Simulation summary

- trigonal SbVS4 (P3m1): PBEsol (remark: doubtful: it includes the strain energy of another functional's geometry) E_f -0.42 eV atom⁻¹
- SnPtTe4 (P-3m1): r²SCAN+rVV10 DOS near EF (about ±0.2 eV) 0.425 states/eV per atom
- WMoS4, atomically thin sheet, uniaxial strain εyy = +1%, y in-plane and ⊥ shortest lattice vector: PBEsol electron affinity (EA) 4.11 eV
- tetragonal GeSb2S4 (I-4m2): PBEsol E_f -0.21 eV atom⁻¹
- trigonal Ga3Al2InN6 (P31m): PET-OMat-S (machine-learned potential) G_VRH 103.5 GPa, Hill-averaged Young's modulus 257.0 GPa, elastic stiffness coefficient c11 316.9 GPa, elastic stiffness coefficient c12 107.1 GPa, elastic stiffness coefficient c13 78.05 GPa, elastic stiffness coefficient c33 333.7 GPa
- rhombohedral Sc2InGaN4 (R-3m): PBEsol (remark: without LO-TO splitting) highest optical phonon frequency at Γ 629 cm-1
- VSe2, sheet: PBEsol E_vac − E_VBM 5.50 eV
- monoclinic SnGeSi2O8 (P2/m): GW (G₀W₀@PBEsol) computed Eg (direct) 4.226 eV
- α-cristobalite SiO2 (P41212): AM05 elastic stiffness coefficient c44 74.09 GPa; vs experiment: C44 67.2 GPa (Brillouin scattering)
- trigonal Na11Ag3Fe2O9 (P3): PBE+U atomic volume 17.4 Å³ per atom
- orthorhombic Pb2ZrTiO6 (Pmm2): vdW-DF-cx computed bandgap 2.43 eV
- orthorhombic MgZnSiO4 (Imma), -2.4% strain applied along the [010] axis: PBEsol computed Eg (direct) 3.262 eV
- tetragonal Ge2STe (P4/mmm): PBE theoretical density 5.316 g/cm^3, average distance from each atom to its closest neighbor 2.876 Å, cell length a 4.068 Å, cell parameter along the c axis 5.756 Å, average distance from the Ge site to its 6 nearest neighbors 2.877 Å
- rhombohedral TaNb3Co8 (R3m), +1.6% strain along the [0001] axis, no transverse cell relaxation: PBE average distance from each atom to its closest neighbor 2.508 Å, shortest center-to-vertex distance in the Co coordination polyhedron 2.364 Å, largest Co–ligand distance in the first coordination shell 2.407 Å
- C54-TiSi2, +2.25% (001) biaxial strain: WC atomic volume 14.5 Å³ per atom; vs experiment: unstrained TiSi2 (Fddd): volume 14.14 Å³/atom (diffraction)
- trigonal Ga3P2As (P-3m1): PBEsol DOS near EF (about ±0.2 eV) 0.439 states/eV per atom
- Sb2SeTe2, sheet, +1.5% biaxial strain in its plane: PBEsol (remark: doubtful) E_vac − E_VBM 5.57 eV
- monoclinic BaPbSn2S4 (C2/m): GW (G₀W₀@PBE) computed bandgap 1.18 eV
- rhombohedral GeSi3O8 (R3m): HSE06@PBE computed bandgap 6.66 eV
- orthorhombic HfTiO4 (Pmmm), [001]–[100] shear strain: +6.75%: PBEsol strain-induced change in total energy 16.56 meV atom⁻¹, shearing stress 6.887 GPa
- orthorhombic AuPF4 (Cmmm): r²SCAN+D3(BJ) E_f -1.29 eV atom⁻¹
- trigonal HgZn5STe5 (P3m1): r²SCAN elastic stiffness coefficient c33 102.8 GPa, elastic stiffness coefficient c44 18.61 GPa, Poisson's ratio (Voigt–Reuss–Hill average) 0.309, longitudinal acoustic velocity (polycrystalline average) 3.658 km s⁻¹, aggregate shear-wave velocity VS 1.921 km s⁻¹, Debye temperature (elastic) 210.4 K
- monoclinic SbAl5P3As3 (Cm): PBE computed Eg (direct) 1.128 eV
- Pb3V2O7 (Ccce): r²SCAN largest local magnetic moment (spin contribution) 0.970 Bohr magnetons
- tetragonal CeRhIn5 (P4/mmm), (001) biaxial strain, ε∥ = -3.6%, ε⊥ = 0: PBE DOS near EF (about ±0.2 eV) 0.911 states/eV per atom, spin polarization near EF 41.75 %, largest local magnetic moment (spin contribution) 0.605 Bohr magnetons, strain-induced change in total energy 35.68 meV atom⁻¹, direction-averaged in-plane stress σip (positive for tension) -7.062 GPa; vs experiment: unstrained CeRhIn5 (P4/mmm): ordered moment 0.75 μB (for Ce)
- Co4HfZrSi4 (P4/mmm), +3.6% uniaxial strain along [110], other dimensions held: PET-OMat-S (machine-learned potential) strain-induced change in total energy 16.32 meV atom⁻¹, uniaxial tensile stress (negative in compression) 10.17 GPa
- MnGaGe (P4/nmm), -0.5% biaxial strain in the (100) plane: PBE cell parameter along the c axis 5.844 Å, theoretical density 7.209 g/cm^3, average distance from each atom to its closest neighbor 2.521 Å, shortest center-to-vertex distance in the Ge coordination polyhedron 2.511 Å, largest Ge–ligand distance in the first coordination shell 2.791 Å, εzz (z normal to the (100) plane) 0.543 %; vs experiment: unstrained MnGaGe (Cu2Sb type, P4/nmm): a = 3.963, c = 5.895 Å
- orthorhombic NbW2Mo (Pmmm), [100]–[001] shear strain: +2.25%: PET-OMat-S (machine-learned potential) strain-induced change in total energy 2.096 meV atom⁻¹, shearing stress 1.850 GPa
- monoclinic Zn2SeTe (Pm), -2.25% (001) biaxial strain: PBEsol computed Eg (direct) 0.952 eV; vs experiment: unstrained ZnSe0.5Te0.5 (alloy, F-43m): band gap 2.3 eV
- CdCl2 (P-3m1): PET-MAD-S 1.6+D3(BJ) (machine-learned potential) atomic volume 24.7 Å³ per atom; vs experiment: CdCl2 (R-3m): volume 24.94 Å³/atom (diffraction)
- hexagonal WMoN2 (P63/mmc): r²SCAN DOS near EF (about ±0.2 eV) 0.313 states/eV per atom
- tetragonal SrCuO2: LDA atomic volume 12.5 Å³ per atom